Computed values

Crystal	Symmetry	Case	Theory	Mean atomic volume [Å^3/atom]	observed
RuMo2Te4	P1	-	r²SCAN+rVV10	25.3	-
PbMgO₃	#148	-	r²SCAN	12.2	-
LaTh₄N₅	#87	-	r²SCAN+rVV10	17.3	-
Cr₁₅Ta₁₆TeO₈₈	#160	-	r²SCAN+rVV10	14.1	-
BiTa7O19	P-6c2	-	r²SCAN	12.5	volume = 12.43 Å³/atom (diffraction)
dichromium phosphide	#44	spin-restricted	r²SCAN+rVV10	11.3	Cr2P (Imm2): volume = 12.10 Å³/atom (diffraction)
Cd₇Zn₈GeSe₈S₈	#1	-	r²SCAN	23.9	-
LaAuSb₂	#129	-	GGA-PBEsol	25.3	volume = 25.66 Å³/atom (diffraction)
MnFe₆Ga₆	#166	-	r²SCAN	13.5	-
Co₂Ni₁₄Si₁₆C	#1	spin-restricted	r²SCAN	11.8	-
Cs₂(NO₂)(NO₃)	#46	-	r²SCAN+rVV10	18.4	-
Ba7CaW8O32	I-4	-	B3LYP	17.1	-
La₄Au	#87	-	GGA-PBEsol	30.9	-
calcium triflate	#148	-	r²SCAN+rVV10	14.5	-
BaP₁₀	#36	-	HSE	23.0	-
NaMgSb	#129	-	r²SCAN	27.3	volume = 27.57 Å³/atom (diffraction)
ErMo₂Al₄	#139	-	r²SCAN	17.0	-
AgAuO2	P21/c	-	r²SCAN	14.5	-
Sr2Pt3Al5	Ibam	-	r²SCAN	19.8	-
Sr₃NiZn₂	#62	-	r²SCAN	29.4	-
europium(III) iodide	#63	-	r²SCAN+rVV10	37.8	-
1T-GeS2	P-3m1	no spin	r²SCAN+rVV10	19.8	GeS2 (I-42d): volume = 22.88 Å³/atom (diffraction)
Mg₇Sn	#187	-	r²SCAN	22.5	-
K₂AgTaS₄	#70	-	r²SCAN+rVV10	27.0	volume = 27.69 Å³/atom (diffraction)